DFT results

[HSE06] Rb4IrS4 in C2/m, on the lattice of Cs4IrS4 (remark: doubtful): calculated band-gap energy = 0.78 eV
[HSE06] LaYMgAl in P4mm, #99, on the lattice of LaYAgAl: calculated band-gap energy = 0.00 eV
[HSE12] MnSn2TaO8 in Immm: calculated band-gap energy = 2.91 eV
[DD-PBE0] CClN in I4mm, #107, at 2 GPa: calculated band-gap energy = 8.59 eV
[HSE06] MnAl in Pm3̄m, #221, +2.4% biaxial strain in the (001) plane, other dimensions held: calculated band-gap energy = 0.00 eV
[HSE06] BiO2 in P42/mnm, started as Imma: calculated band-gap energy = 0.00 eV [experimental value: BiO2 (C2/c): band gap 2.0 eV (powder)]
[HSE06] beta-NbPt₃, at 10 GPa: calculated band-gap energy = 0.00 eV
[HSE12] Hg₂PoTe in P4/mmm, #123, +3% uniaxial strain along [110], other dimensions held: calculated band-gap energy = 0.00 eV
[optB88-vdW] Ti₂ReGa₂ in P4/mbm, #127: calculated band-gap energy = 0.00 eV
[HLE17] Hf2ZrSiC4 in P3m1, P3m1 order with 40% unlike pairs: calculated band-gap energy = 1.50 eV
[r2SCAN+rVV10] NbWMoS₆ in Cm, #8: calculated band-gap energy = 0.00 eV
[HSE06] Sr3CaO12 in C2, +1.8% shear strain between [010] and [001]: calculated band-gap energy = 4.53 eV